monoclinic Ag$_2$CdSnSe$_2$S$_2$ (Pm, no. 6) / GGA-PBEsol / theoretical energy band gap 0.0 eV
monoclinic K$_2$WO$_2$F$_4$ (C2/m, no. 12) / r²SCAN / theoretical energy band gap 2.9 eV
coesite (SiO$_2$), +1.2% biaxial strain in the (100) plane / r²SCAN / theoretical energy band gap 6.4 eV [measured: unstrained SiO2 (α-quartz, P3121): band gap 8.9 eV]
NiAu3In2 (P-3m1) / HSE / theoretical energy band gap 0.0 eV
TiIr (Cmmm) / r²SCAN+SOC / theoretical energy band gap 0.0 eV [measured: TiIr (phase not stated): band gap 0 eV (a metal, no gap)]
tetragonal MgCu$_2$GeSe$_4$ (I-42m, no. 121), -3% uniaxial strain along [001] / rSCAN / theoretical energy band gap 0.5 eV
rhombohedral CrGeF$_6$ (R-3, no. 148) / r²SCAN-L / theoretical energy band gap 0.0 eV
cubic cesium lithium antimonide Cs$_2$LiSb (F-43m, no. 216) / DD-RSH-CAM / theoretical energy band gap 1.7 eV
monoclinic P (P2/m, no. 10), -0.5% uniaxial strain along [010] / DFT-LDA / theoretical energy band gap 0.0 eV [measured: unstrained P (black phosphorus (orthorhombic), Cmce): band gap 0.33 eV (4.4 K, scanning tunneling spectroscopy)]
CaZrHf2O7 (C2), +2% biaxial strain in the (001) plane / revM06 / theoretical energy band gap 7.6 eV
InAlPSb (R3m), +2.4% uniaxial strain along [1-100] / r²SCAN / theoretical energy band gap 0.0 eV
rhombohedral magnesium telluride MgTe (R-3m, no. 166), +2% uniaxial strain along [11-20] / HSE06+D3 / theoretical energy band gap 2.7 eV [measured: unstrained MgTe (phase not stated): band gap 3.49 eV]
CdGaAsS (R3m), +1% biaxial strain in the (0001) plane / r²SCAN / theoretical energy band gap 0.9 eV
monoclinic barium vanadium oxide Ba$_2$V$_2$O$_7$ (C2/m, no. 12) / GGA-PBEsol / theoretical energy band gap 3.3 eV [measured: Ba2V2O7 (P-1): band gap 3.09 eV (powder, UV-visible absorption edge)]
hexagonal Pd-In compound PdIn (P6/mmm, no. 191) / HSEsol / theoretical energy band gap 0.0 eV [measured: PdIn (B2, Pm-3m): band gap 0 eV (a metal, no gap)]
LaRhGa3 (Fmm2) / GGA-PBEsol / theoretical energy band gap 0.0 eV